Computed values

In2Ga3P5 in C2, Cd(Ga) (site 2 of 2), 16.7% Cd | TASK | theoretical width of the largest electronic gap close to E_F 2.104 eV | theoretical occupied-unoccupied gap 0.000 eV [lab value: Ga0.6In0.4P (alloy, F-43m): optical gap = 1.85 eV (continuous film 3-3.5 nm thick on GaP(111), ion-implanted and annealed, light absorption edge extrapolation)]
MgCdHg6S8 in P-42m, Br(S) (next to 1 Cd and 3 Hg), 1 in 16 | HSE06 | theoretical width of the largest electronic gap close to E_F 0.984 eV | theoretical occupied-unoccupied gap 0.000 eV
SrCaS2O8 in P-3m1, Cl substituting for O (1-fold site), 1 in 24 | HSE06 | theoretical width of the largest electronic gap close to E_F 2.479 eV | theoretical occupied-unoccupied gap 2.380 eV | cell spin magnetic moment 1 μB | highest spin moment of any atom 0.260 μB
Rb3RhF6 in P-1, Ti(Rh), 1 in 4 | LC-ωPBE | theoretical width of the largest electronic gap close to E_F 8.453 eV | theoretical occupied-unoccupied gap 8.453 eV | cell spin magnetic moment 1 μB | highest spin moment of any atom 0.764 μB
Y3Sc5N8 in Pm, Va(Sc)^{0} (site 1 of 5), 32-atom cell | PBEsol0 (remark: doubtful: the moment doesn't fit the electron count, so bands are partly filled on this k-mesh) | theoretical width of the largest electronic gap close to E_F 0.552 eV | theoretical occupied-unoccupied gap 0.000 eV | cell spin magnetic moment 1.5 μB | highest spin moment of any atom 0.401 μB
magnesium metaniobate in P2_1/c | DD-PBE0+SOC | theoretical width of the largest electronic gap close to E_F 4.909 eV | theoretical occupied-unoccupied gap 4.909 eV [lab value: MgNb2O6 (Pbcn): optical gap = 4.2 eV (single crystal, 15 K, optical absorption edge)]
B-type Sc2O3 in C2/m, V substituting for Sc (site 3 of 3), 1 in 12 | r2SCAN | theoretical width of the largest electronic gap close to E_F 1.936 eV | theoretical occupied-unoccupied gap 1.035 eV [lab value: undoped Sc2O3 (Ia-3): band gap = 6.3 eV]
rubidium metaarsenite in Pbcm, Va(Rb)^{0}, 32-atom cell | AM05 | theoretical width of the largest electronic gap close to E_F 3.870 eV | theoretical occupied-unoccupied gap 0.000 eV